DFT results

compound & symmetry & functional & remark & result & expt. \\
\hline
NaErCl4 & P2/c & r²SCAN+rVV10 & - & E_f -2.5 eV/atom & - \\
solid solution of 25% AlAs in GaAs, doped to 10^18.65 cm⁻³ with Cd and to 10^16.5 cm⁻³ with Se (growth at 400 °C, anion share 0.39) & - & VASP (PBEsol with hybrid band edges) & in holes, at the solubility limit & log10 doping limit (cm⁻³) 15.66 & - \\
H2O ice X & - & hybrid DFT (HSE06) & - & calculated E_gap 8.1 eV & H2O (ice, P63/mmc): optical gap 7.4 eV (ultraviolet absorption edge) \\
atom of aluminum dislodged from its site in a GaAs lattice held at +2.2% strain & - & PBEsol with the dimer method & - & activation energy Ea for return to the lattice site 0.414 eV & - \\
(1 1 2)-oriented PdPt4SnP surface & P4/mmm & DFT (r2SCAN) & - & surface formation energy 1.2 J/m2 & - \\
Zn3TeO6 & R-3 & DFT (r2SCAN) & - & density 6.22 g/cm3; formation energy with respect to competing phases 30 meV/atom; E_coh per atom 3.82 eV/atom & - \\
YCu2 & Imma & DFT (r2SCAN) & - & mean atomic volume 18 A^3/atom & volume 18.07 Å³/atom (diffraction) \\
wurtzite InP & P63mc & DFT (r2SCAN) & - & net magnetization 0.0 μB per atom & - \\